Computed values

At the r2SCAN meta-GGA level, antiperovskite Mn4N (Pm-3m) (+1% uniaxial strain along [001]) shows a V/N of 12.7 Å³/atom. Experiment gives unstrained Mn4N (Pm-3m) a volume of 11.57 Å³/atom (diffraction). At the vdW-DF2 level, SnSb2Se2Te2 (R3m) shows a V/N of 34.8 Å³/atom. At the MS0 level, PdSnF6 (R-3m) shows a V/N of 13.1 Å³/atom. At the r2SCAN meta-GGA level, Mg3HgO4 (C2/m) shows a V/N of 10.7 Å³/atom. At the HSE06 hybrid DFT level, Al6Si5 (R-3c) shows a V/N of 19.2 Å³/atom. According to r2SCAN+rVV10, LaCuTe (P-6m2) has a V/N of 24.3 Å³/atom. According to HSE06 hybrid DFT, Ti3MoIr2 (Cmmm) (-1% biaxial strain in the (001) plane) has a V/N of 14.6 Å³/atom. At the DFT-LDA level, ruthenia (RuO2) (P42/mnm) shows a V/N of 10.1 Å³/atom. In experiments on it, the volume is 10.45 Å³/atom (diffraction). At the GGA-PBEsol level, RbIn2ClBr2 (I4/mmm) shows a V/N of 34.5 Å³/atom. According to PET-MAD-S 1.6+D3(BJ) (machine-learned potential), CaThBr6 (C2/m) has a V/N of 35.6 Å³/atom. According to PET-OMAD-S+D3(BJ) (machine-learned potential), pyrochlore scandium pyrosilicate (Fd-3m) (at 4 GPa) has a V/N of 8.8 Å³/atom. Experimentally, Sc2Si2O7 (C2/m) at ambient pressure has a volume of 11.47 Å³/atom (diffraction). According to PET-OMat-S (machine-learned potential), SrRu2GeAs (I4mm) has a V/N of 19.7 Å³/atom. According to PET-OMAD-S (machine-learned potential), Ga3AlSb4 (P3m1) has a V/N of 28.7 Å³/atom. According to HISS, Au3SbSe4 (I-42m) has a V/N of 26.6 Å³/atom. According to DFT-LDA, Cs2HfCl4Br2 (I4/mmm) has a V/N of 29.2 Å³/atom. According to MACE-MPA-0 (machine-learned potential), Cd4Zn2Se3STe2 (C2) has a V/N of 29.3 Å³/atom. According to r2SCAN meta-GGA, AgHg2GaO4 (I-42m) has a V/N of 15.5 Å³/atom. At the PET-MAD-S 1.6 (machine-learned potential) level, Al4AsSb3 (Pmm2) shows a V/N of 27.8 Å³/atom. At the vdW-DF-cx level, silver tetraiodocadmate (Ag2CdI4) (I-42m) (-1.2% biaxial strain in the (100) plane) shows a V/N of 34.8 Å³/atom. At the DFT-LDA level, 2H-WTe2 (P63/mmc) (+1.6% biaxial strain in the (0001) plane) shows a V/N of 24.6 Å³/atom. According to r2SCAN meta-GGA, RbMgScCl6 (P312) has a V/N of 29.9 Å³/atom. At the SevenNet-l3i5 (machine-learned potential) level, Mn2CoGa (F-43m) (+0.8% biaxial strain in the (111) plane) shows a V/N of 12.6 Å³/atom. At the HISS level, MnGa (P213) (remark: doubtful) shows a V/N of 17.3 Å³/atom. At the r2SCAN+rVV10 level, Hf2SnVSe8 (P3m1) shows a V/N of 24.4 Å³/atom. According to r2SCAN meta-GGA, SrCaAu2Zn (Imm2) (+2% uniaxial strain along [001]) has a V/N of 24.8 Å³/atom. At the r2SCAN meta-GGA level, Pt2Cu3 (R-3m) (-2.4% biaxial strain in the (0001) plane) shows a V/N of 12.9 Å³/atom. At the GGA-PBEsol level, Sr2AlNbO6 (Fm-3m) (+1.6% uniaxial strain along [110]) shows a V/N of 11.8 Å³/atom. According to r2SCAN meta-GGA, Hf2Ti3MoN6 (P-3m1) has a V/N of 10.3 Å³/atom. According to GGA-PBEsol, V2Mn3 (I4/mmm) has a V/N of 11.2 Å³/atom. According to r2SCAN+D3(BJ)-ATM, rubidium dibromoiodate (RbIBr2) (R-3m) has a V/N of 37.0 Å³/atom. According to r2SCAN meta-GGA, CuAg3Ge2S4Te2 (P1) has a V/N of 24.0 Å³/atom. At the HSE06 hybrid DFT level, diindium selenide (In2Se) (P-3m1) (-1.5% biaxial strain in the (11-20) plane) shows a V/N of 27.5 Å³/atom.